First-principles data

lead hafnium titanium oxide Pb2HfTiO6 (Pmm2, No. 25), (100) plane strained biaxially by +1% by WC → calculated smallest direct gap 2.362 eV
CuPt-ordered Ga2PAs (R3m, No. 160), uniaxial [0001] strain of +2.4% by HSE06 → calculated smallest direct gap 1.422 eV; vs observed: GaP0.5As0.5 (alloy, F-43m): smallest direct gap 2.04 eV (polycrystal, 1e+17 carriers per cm³, 300 K, electroreflectance)
wurtzite GaN (P63mc, No. 186), (0001) biaxial strain, ε∥ = +1%, ε⊥ = 0 by GW (G₀W₀@PBE) → calculated smallest direct gap 2.943 eV; vs observed: unstrained GaN (2H, P63mc): band gap 3.44 eV (direct)
ZrSiC2 (P63mc, No. 186) by HSE06@PBE → calculated smallest direct gap 1.673 eV
C5Si (P3m1), -0.75% biaxial strain in the (0001) plane by r2SCAN → calculated smallest direct gap 3.574 eV
CuAu-I ordered InGaAs2 by r2SCAN → calculated smallest direct gap 0.287 eV; vs observed: Ga0.5In0.5As (alloy, F-43m): band gap 0.72 eV (polycrystal, 300 K, direct, n = 5e16 to 2.5e18 cm-3, photoconductivity)
tin selenide SnSe2, atomically thin sheet, +2.4% in-plane biaxial strain by r2SCAN → calculated smallest direct gap 1.456 eV
Cd2ZnSTe2 (Imm2), -1% biaxial strain in the (001) plane by HSE06@PBE → calculated smallest direct gap 1.468 eV
Al3In2P3Sb2 (Cm, No. 8) by HSE06@PBE → calculated smallest direct gap 1.654 eV
NaHF2 (R-3m), -3.6% uniaxial strain along [0001], other dimensions held by HSE06@PBE → calculated smallest direct gap 9.125 eV
BaTiO2S (P4/mmm) by PBE → calculated smallest direct gap 0.888 eV
PbTiO3 (R3m) by HSE03 → calculated smallest direct gap 3.216 eV
wurtzite CdTe by r²SCAN+D3(BJ) → calculated smallest direct gap 1.270 eV; vs observed: CdTe (P63mc): band gap 1.47 eV (film, UV-Vis absorption)
NaAgS (Pnma), at 8 GPa by HSE06@PBE → calculated smallest direct gap 1.266 eV
ZrO2 (P42/nmc), +1% uniaxial strain along [110] by HSE06@PBE → calculated smallest direct gap 6.111 eV; vs observed: ZrO2 (tetragonal, P42/nmc): smallest direct gap 5.87 eV (film, nanostructure, 5 nm layers in Al2O3 nanolaminate, Al2O3 absorption subtracted, optical transmission and reflection)
tungsten molybdenum sulfide W2MoS6, atomically thin sheet by PBE → calculated smallest direct gap 1.868 eV
indium gallium aluminum arsenide InGa2Al2As5 (Cm, No. 8) by PBE → calculated smallest direct gap 0.540 eV
BaSrTi2O6 (P4/mmm) by GW (G₀W₀@PBE) → calculated smallest direct gap 3.346 eV; vs observed: BaSrTi2O6 (alloy, Pm-3m): smallest direct gap 3.96 eV (film, optical transmittance)
Cd4SSe3 (Cm, No. 8), +3% [010] uniaxial strain, lateral dimensions fixed by r2SCAN → calculated smallest direct gap 1.143 eV
GeSi2C3 (P63mc), -0.8% biaxial strain in the (11-20) plane by HSEsol → calculated smallest direct gap 4.184 eV
Ga6PAs5 (P3m1, No. 156), cell parameters taken from Al6PAs5 by PBE0 → calculated smallest direct gap 2.153 eV
hafnium zirconium oxide Hf3ZrO8 (P-4m2, No. 115) by TPSS → calculated smallest direct gap 4.623 eV
sodium scandium iodide Na3ScI6 (Fm-3m, No. 225), at p = 6 GPa by AM05 → calculated smallest direct gap 2.009 eV
tungsten molybdenum telluride WMo3Te8 (Pmm2, No. 25), (010) plane strained biaxially by -0.8% by HSE06@PBE → calculated smallest direct gap 1.222 eV